| Crystal | Symmetry | Case | Theory | Remark | Calculated band gap [eV] | experiment |
|---|---|---|---|---|---|---|
| LuYPd4Al2 | P-6m2, no. 187 | - | DFT-PBEsol | - | 0.00 | - |
| Rb3TeF | Pm-3m, no. 221 | - | r2SCAN+D3(BJ)-ATM | - | 2.87 | - |
| CaCdAl8O14 | C2 | +1.5% uniaxial strain along [010] | r2SCAN+D3(BJ) | - | 3.99 | - |
| Lu3Ni2Au | P4/mmm, no. 123 | - | HISS | - | 0.00 | - |
| Al4Te2SeS | R3m, no. 160 | - | HISS | - | 2.09 | - |
| Cu4Bi | I4/m | - | PBEsol+D3(BJ) | - | 0.00 | - |
| AcGaF6 | R-3m | at 8 GPa | DFT-r2SCAN | - | 7.59 | - |
| ordered Zr0.75Ti0.25O2 | P-43m, no. 215 | (001) biaxial strain, ε = +1.6% | DFT-HSE06 | - | 5.06 | - |
| Mg2ZnSSe2 | Imm2, no. 44 | - | HISS+SOC | - | 3.70 | - |
| Hf3N2O3 | Cmcm, no. 63 | - | DFT-HSE06 | - | 4.57 | - |
| 3R-TaSe2 | R3m, no. 160 | P = 6 GPa | HSE06+D3(BJ) | - | 0.00 | TaSe2 (R3m) at ambient pressure: band gap 0 eV (a metal, no gap) |
| SrPdBr6 | R-3m, no. 166 | - | DFT-HSE06 | - | 1.13 | - |
| CuHg2InTe4 | Cm, no. 8 | - | DFT-PBEsol | - | 0.00 | - |
| Zr2N2Se | P63/mmc | - | DFT-PBEsol | - | 0.29 | - |
| HfTe2 | P-3m1, no. 164 | P = 1 GPa | optB88-vdW | - | 0.00 | - |
| Cu2ZnSiS2Se2 | Fmm2, no. 42 | (001) in-plane biaxial strain of -3%, no out-of-plane cell relaxation | DD-r2SCANH | - | 2.45 | - |
| Ga3AsBi2 | P3m1 | on the lattice of Ga3AsSb2 | DFT-HSE06 | - | 0.00 | - |
| Hf2Zr2S3Se5 | P3m1, no. 156 | (0001) biaxial strain, ε = +3% | rev-vdW-DF2 | - | 0.56 | - |
| RbKI2O6 | Pm, no. 6 | - | DD-RSH-CAM | - | 4.50 | - |
| In4P3As | P3m1 | +1.6% uniaxial strain along [0001] | PBEsol+D3 | - | 0.32 | - |
| Cd2PbS2Se | P1, no. 1 | - | PBEsol0 | - | 2.14 | - |
| Li2ZnSiTe4 | I-42m, no. 121 | - | optB88-vdW | - | 0.93 | - |
| Mg2Sc2MoWO8 | C2/m, no. 12 | uniaxial strain ε = +0.75% along [010] | DFT-HSE06 | not the ground state | 1.81 | - |
| TiNiSi4 | P4/mmm, no. 123 | (100) biaxial strain, ε = -0.8% | DFT-r2SCAN | - | 0.00 | - |
| Al2STe2 | Imm2, no. 44 | at the lattice parameters of Ga2STe2 | DFT-HSE06 | - | 3.25 | - |
| Tl2PdHgCl6 | C2/m, no. 12 | [001]–[010] shear strain: +4.5% | DFT-HSE06 | - | 2.83 | - |
| CaNiZn | Imma, no. 74 | - | MS-PBEl | - | 0.00 | - |
| CaIrSi3 | I4mm, no. 107 | - | PBEsol+U | - | 0.00 | band gap 0 eV (a metal, no gap) |
| C49 TiSi2 | Cmcm | +2% biaxial strain in the (100) plane, other dimensions held | HISS | - | 0.00 | unstrained TiSi2 (C49, Cmcm): band gap 0 eV (metallic, no gap) |
| BaSr2CaSe4 | Cmmm, no. 65 | (010) biaxial strain, ε = -0.75% | DFT-HSE06 | - | 2.84 | - |
| HfTiN2O | I4mm, no. 107 | - | HISS+SOC | - | 2.79 | - |
| Mg2HgZn3Se6 | P3m1 | - | HSEsol | - | 1.39 | - |